First-principles data

[PBEsol+D3] BiLa₂As (space group #123): volume per atom = 31.3 Å³ per atom
[GAM] PuSi (space group #62): total magnetic moment per atom = 3.05 Bohr magnetons per atom [lab value: saturation moment per atom = 0.165 μB (saturation magnetisation)]
[PBEsol+DMFT] Ni₁₄PtFe (space group #38): theoretical band gap = 0.00 eV
[DFT-r2SCAN] MoV₂O₆ (space group #162): volume per atom = 10.1 Å³ per atom
[r2SCAN+SOC] TaIrSi (space group Pnma): volume per atom = 14.6 Å³ per atom [lab value: volume = 14.64 Å³/atom (diffraction)]
[DFT-r2SCAN] Rh₂La₂SiGeN₂ (space group #74), at 5 gigapascals: first-shell Si bond distance (max.) = 1.756 angstrom, relative volume variation = -3.073 %
[DFT-PBEsol] ZnIn2GeO6 (space group R3), -1.6% uniaxial strain along [0001]: total energy per atom referenced to zero strain = 1.825 meV atom⁻¹, uniaxial stress (+ tensile, − compressive) = -2.696 GPa
[DFT (LDA)] AlIn₃Sb₄ (space group #166) (remark: doubtful: it includes the strain energy of another functional's geometry): formation energy per atom = -0.01 eV per atom
[DFT-r2SCAN] Pd₃Zr (space group #221): electronic DOS in a window of about ±0.2 eV centered on the Fermi energy = 0.417 states/eV per atom, mean Fermi velocity ⟨vF⟩ = 2.559 10⁵ m/s, VRH shear modulus G = 83.52 GPa, E_Hill = 218.2 GPa, second-order elastic constant C11 = 276.0 GPa, second-order elastic constant C12 = 144.0 GPa
[HISS] Al₅CoTi₂ (space group #12): lowest zone-center optical phonon frequency (negative if imaginary) = -74.84 1/cm
[vdW-DF2] ZnCuRuMg (space group #47): volume per atom = 15.2 Å³ per atom
[DFT-r2SCAN] Ir₆TiTa (space group #187): volume per atom = 14.7 Å³ per atom
[DFT-r2SCAN] Zn₂Hg₃S₂Te₃ (space group #44): theoretical density = 6.875 g/cc, average nearest-neighbor distance = 2.597 angstrom, lattice constant a = 4.327 angstrom, lattice parameter b = 4.327 angstrom, unit-cell edge length c = 30.43 angstrom, average of the 4 shortest interatomic distances from the Hg site = 2.738 angstrom
[AM05] B2Al2NP3 (space group P3m1), +1% uniaxial strain along [11-20], other dimensions held: electronic DOS in a window of about ±0.2 eV centered on the Fermi energy = 0.070 states/eV per atom
[PBEsol+D3(BJ)] Au₂GeO₃ (space group #11) (remark: doubtful: it includes the strain energy of another functional's geometry): formation energy per atom = -0.63 eV per atom
[PET-OMAD-S (machine-learned potential)] AuScCaSe₃ (space group #11): lowest zone-center optical phonon frequency (negative if imaginary) = 35.09 1/cm
[DFT-r2SCAN] Hf₃Sc₅O₈ (space group #166): formation energy per atom = -2.78 eV per atom
[r2SCAN+D3(BJ)-ATM+SOC] CIN (space group #160): volume per atom = 25.9 Å³ per atom
[GAM] MgCd2ZnSe4 (space group P-42m) (remark: doubtful): εs = 11.1
[MACE-MPA-0 (machine-learned potential)] Mg₂PbS₃ (space group #156): volume per atom = 27.0 Å³ per atom
[AK13] Cd4SSe2Te (space group R3m): electron band mass = 0.21 m0
[DFT-HSE06] V₂Nb₂Ti₃ (space group #12): electronic DOS in a window of about ±0.2 eV centered on the Fermi energy = 0.805 states/eV per atom
[DFT-r2SCAN] AlNbTi₂ (space group #123): K0 = 128 GPa
[r2SCAN+D3(BJ)] C₂N₂O₆S₂ (space group #15) (remark: doubtful): lattice parameter b = 7.857 angstrom, unit-cell edge length c = 11.62 angstrom